In<sub>2</sub>BeSe<sub>4</sub> in I-4, #82 by r²SCAN+rVV10 => volume 25 Å³/atom
FeV2S4 in C2/m by r2SCAN => formation energy -1.0 eV/atom
BiGaSe3 in Pm by HSE06+D3 => volume 27 Å³/atom
Pd<sub>13</sub>Fe<sub>3</sub> in Amm2, #38, (001) surface plane by r2SCAN => surface energy 1.8 J/m2
Mg<sub>3</sub>N<sub>2</sub> in P-3m1, #164 by r2SCAN => volume 11 Å³/atom
Rh<sub>14</sub>Sr<sub>5</sub>B<sub>10</sub> in Fmmm, #69, (013) surface plane by r2SCAN => work function 3.1 eV
natisite-type VLi<sub>2</sub>SiO<sub>5</sub> by r2SCAN => bulk modulus 114 GPa [observed: bulk modulus = 99 GPa (single crystal, 295 K, high-pressure single-crystal XRD to 8.5 GPa)]
MgC<sub>20</sub>N<sub>2</sub>F<sub>28</sub> in P-1, #2 by DD-RSH-CAM => theoretical excess of the least direct gap over the band gap by DD-RSH-CAM 0.04 eV
VBiPbO<sub>5</sub> in C2/m, #12 by r2SCAN => formation energy -1.9 eV/atom
Pd4Se in P-421c, (001) surface by r²SCAN+rVV10 => work function 5.0 eV
monoclinic double perovskite MoCaSr<sub>2</sub>O<sub>6</sub> by HSE06 => theoretical least direct gap 3.82 eV, theoretical band gap with spin-orbit coupling 3.78 eV [observed: optical gap = 2.7 eV (at room temperature, from the onset of optical absorption), band gap = 2.7 eV (powder, diffuse reflectance)]
Ti<sub>8</sub>BN<sub>7</sub> in Fm-3m, #225 by r2SCAN => theoretical band gap 0.0 eV
CdCu<sub>2</sub>GeTe<sub>2</sub>S<sub>2</sub> in C2, #5 by HSE06 with spin-orbit coupling => excess of the least direct gap over the band gap by HSE06 with spin-orbit coupling 0.00 eV, narrowing of HSE06's band gap by spin-orbit coupling 0.09 eV
CaPtIn5 in P4/mmm, (112) surface by RPBE => adsorption energy of H by RPBE -0.01 eV
GaSiTe in R-3m, #166 by HSE06+D3 => magnetic moment 0.0 μB/atom
SiPN<sub>3</sub> in P2<sub>1</sub>, #4 by r²SCAN+rVV10 => volume 11 Å³/atom
Al<sub>2</sub>SbAs in I-42d, #122 by r2SCAN => shear modulus 38 GPa, Young's modulus 96 GPa
(103)-oriented tetragonal BeHgTe₂ surface in I4̄2d by r2SCAN => surface energy 0.4 J/m2
SnCd<sub>2</sub>GeP<sub>4</sub> in I-4, #82, (102) surface plane by r2SCAN => surface energy 0.7 J/m2
Cr<sub>3</sub>FeZn<sub>2</sub>O<sub>8</sub> in R-3m, #166 by r²SCAN+U => volume 10 Å³/atom
orthorhombic CuPr₂Ge₃ in Fmmm by r²SCAN+rVV10 => density 7.25 g/cm³, energy above competing phases -19 meV/atom, states at Fermi level 0.27 per eV per atom
Sb<sub>2</sub>SiSe<sub>4</sub> in R-3m, #166 by rev-vdW-DF2 => theoretical band gap 0.0 eV
Bi<sub>4</sub>Au<sub>2</sub>Sr in P4<sub>2</sub>/mnm, #136, (310) surface plane by r²SCAN+rVV10 => surface energy 0.5 J/m2
wurtzite-stannite MnCu<sub>2</sub>GeSe<sub>4</sub> by r2SCAN => volume 22 Å³/atom
Ni<sub>7</sub>Fe<sub>2</sub>Gd<sub>3</sub> in R-3m, #166, (0001) surface plane by r2SCAN => adsorption energy of H2O by r2SCAN -0.88 eV, adsorption energy of NH3 by r2SCAN -0.93 eV, adsorption energy of H2O less that of NH3 by r2SCAN 0.055 eV
CsCu3Te3 in Cmcm by r2SCAN => volume 30 Å³/atom
Al<sub>2</sub>Mn<sub>3</sub>B<sub>2</sub> in Cmmm, #65, (131) surface plane by r2SCAN => surface energy 1.9 J/m2
fluorite-type Sn<sub>2</sub>Pt in Fm-3m, #225, (331) surface plane by LDA => surface energy 0.8 J/m2
Th4GeAs3 in Pm-3m by r2SCAN => volume 27 Å³/atom
HfBa<sub>2</sub>O<sub>4</sub> in I4/mmm, #139, (001) surface plane by r2SCAN => adsorption energy of whole H2 in r2SCAN -0.11 eV
UNBr in R-3m, #166 by r²SCAN+D4 (remark: the magnetic order is undecided) => largest atomic moment 1.59 μB, magnetisation 0.36 T, size of the spin polarisation at Fermi level 100 %, lead of parallel spins over the best other order 0.0 meV per magnetic atom
BeHgS<sub>2</sub> in I-42d, #122, (102) surface plane by r2SCAN => ionization potential 6.3 eV